{"formula": "Co7Ni5", "sg": "Pmm2, #25", "case": "+3% uniaxial strain along [001], other dimensions held", "xc": "HISS", "density of states N(E) averaged over approximately EF ± 0.4 eV [states/eV per atom]": 0.260, "spin polarisation near the Fermi level [%]": -18.43, "largest on-site spin moment [μ_B]": 2.312}
{"formula": "Ba2ZrPbO6", "sg": "P4/mmm, #123", "xc": "DFT (PBEsol)", "remark": "doubtful", "mh* (harmonic average over directions) [m_0]": 1.023}
{"formula": "ordered In0.5Al0.5Te", "sg": "R-3m, #166", "xc": "r2SCAN meta-GGA", "C13 [GPa]": 26.86, "C33 [GPa]": 40.28, "C44 [GPa]": 22.50, "Poisson's ratio νH in the Hill approximation": 0.288, "aggregate compressional wave velocity VP [km/s]": 3.300, "transverse sound velocity vt of the polycrystalline aggregate [km/s]": 1.799}
{"formula": "Mg5Ag3", "sg": "Cmmm", "xc": "LAK", "remark": "doubtful: it includes the strain energy of another functional's geometry", "E_f [eV atom⁻¹]": -0.07}
{"formula": "MgPd4Ag4", "sg": "I4/mmm, #139", "case": "+3% biaxial strain in the (110) plane, other dimensions held", "xc": "MACE-MPA-0 (machine-learned potential)", "strain energy per atom [meV atom⁻¹]": 18.68, "average in-plane stress (tensile positive) [GPa]": 5.529}
{"formula": "C4H5N3O2", "sg": "P1, #1", "case": "at 3 GPa", "xc": "rVV10", "remark": "doubtful: it relaxed to a cell whose proportions differ from the given one's by over 8%", "atomic volume [A^3/atom]": 8.2, "observed": "C4H5N3O2 (P1) at ambient pressure: volume 9.69 Å³/atom (105 K, diffraction)"}
{"formula": "ordered Ta0.5Nb0.5S2", "sg": "P-3m1, #164", "case": "+1% biaxial strain in the (0001) plane", "xc": "rVV10", "atomic volume [A^3/atom]": 20.1}
{"formula": "MgNi2Al", "sg": "P4/mmm", "xc": "SevenNet-l3i5 (machine-learned potential)", "atomic volume [A^3/atom]": 12.9}
{"formula": "LaCoGe", "sg": "P4/nmm, #129", "case": "spins alternating (100) planes", "xc": "HSE06 hybrid DFT", "remark": "doubtful: it includes the strain energy of another functional's geometry", "E − E(FM start) [meV per Co atom]": -80.61}
{"formula": "Ga4SSe3Te2", "sg": "R3m, #160", "xc": "TASK", "density of states N(E) averaged over approximately EF ± 0.2 eV [states/eV per atom]": 0.210}
{"formula": "HfNi3", "sg": "Pmmn, #59", "xc": "r²SCAN-L", "atomic volume [A^3/atom]": 12.9}
{"formula": "Ni2Co3Ge", "sg": "P-3m1, #164", "xc": "DFT (PBEsol)", "atomic volume [A^3/atom]": 10.8}
{"formula": "tetragonal KMnF3", "sg": "I4/mcm, #140", "case": "+1.5% uniaxial strain along [001]", "xc": "HSE06 hybrid DFT", "remark": "not the ground state", "calculated E_gap [eV]": 3.85}
{"formula": "TaAs2", "sg": "C2/m", "case": "+1.5% uniaxial strain along [010]", "xc": "r2SCAN meta-GGA", "atomic volume [A^3/atom]": 18.3}
{"formula": "In2Al3N5", "sg": "C2/m", "xc": "r2SCAN meta-GGA", "atomic volume [A^3/atom]": 10.1}
{"formula": "UPtSb", "sg": "P63/mmc, #194", "xc": "DFT (PBEsol)", "bulk elastic modulus [GPa]": 147}
{"formula": "Ag2Se3", "sg": "R-3m, #166", "xc": "rVV10", "remark": "without LO-TO splitting", "highest phonon wavenumber at q = 0 (without LO–TO splitting) [1/cm]": 149}
{"formula": "NbSI2", "sg": "C2, #5", "xc": "PET-OMAD-S+D3(BJ) (machine-learned potential)", "remark": "doubtful: it relaxed to a cell whose proportions differ from the given one's by over 8%; without LO-TO splitting", "highest phonon wavenumber at q = 0 (without LO–TO splitting) [1/cm]": 406}
{"formula": "AsH4Br", "sg": "P4/nmm", "case": "on the lattice of PH4Br", "xc": "rev-vdW-DF2", "calculated Eg (direct) [eV]": 3.742}
{"formula": "NbMo", "sg": "Pm-3m, #221", "case": "-3% uniaxial strain along [110]", "xc": "r2SCAN meta-GGA", "remark": "without LO-TO splitting", "highest phonon wavenumber at q = 0 (without LO–TO splitting) [1/cm]": 262}
{"formula": "InGeP", "sg": "R3m, #160", "xc": "DFT-LDA", "bulk elastic modulus [GPa]": 46}
{"formula": "Ti8C2N3", "sg": "C2/m, #12", "xc": "SCAN", "remark": "doubtful: it includes the strain energy of another functional's geometry", "E_f [eV atom⁻¹]": -1.36}
{"formula": "GaSbSe", "sg": "Cm, #8", "xc": "HSE06 hybrid DFT", "calculated E_gap [eV]": 1.80}
{"formula": "Sn4NO", "sg": "I41md, #109", "xc": "PET-OMat-S (machine-learned potential)", "atomic volume [A^3/atom]": 23.5}
{"formula": "VRuCo2", "sg": "P4/mmm, #123", "xc": "HSE06 hybrid DFT", "density of states N(E) averaged over approximately EF ± 0.2 eV [states/eV per atom]": 0.509, "mean magnitude of the group velocity on the Fermi surface [10⁵ m/s]": 5.544}
{"formula": "VBAsO", "sg": "P4/nmm, #129", "xc": "vdW-DF-cx", "magnetization M [Bohr magnetons per atom]": 0.67}
{"formula": "Fe2PtNiN", "sg": "P4/mmm, #123", "xc": "DFT (PBEsol)", "magnetization M [Bohr magnetons per atom]": 1.21}
{"formula": "CuTaF6", "sg": "P42/mcm, #132", "xc": "DFT (PBEsol)", "wavenumber of the lowest-lying optical phonon at the Brillouin zone centre (negative if imaginary) [1/cm]": -37.41, "average high-frequency dielectric constant": 3.744, "isotropically averaged refractive index n(λ → ∞)": 1.935}
{"formula": "Ag2FeCuBi2O8", "sg": "P-4, #81", "xc": "r2SCAN meta-GGA", "density of states N(E) averaged over approximately EF ± 0.4 eV [states/eV per atom]": 0.302, "spin polarisation near the Fermi level [%]": 18.51, "largest on-site spin moment [μ_B]": 2.973}
{"formula": "Y3ScBi4O12", "sg": "Pm, #6", "xc": "HSE06 hybrid DFT", "volumetric mass density [g cm⁻³]": 7.315, "mean nearest-neighbor separation [Å]": 2.132, "lattice parameter a [Å]": 5.874, "b [Å]": 8.410, "lattice constant c [Å]": 6.169, "β angle of the conventional unit cell [deg]": 93.87}
{"formula": "HfSnS4", "sg": "P-3m1, #164", "case": "on the lattice of HfTiS4", "xc": "rVV10", "average electron effective mass [m_0]": 0.49}
{"formula": "ZrTiV3Ir", "sg": "R3m, #160", "xc": "PET-OMat-S (machine-learned potential)", "bulk elastic modulus [GPa]": 171}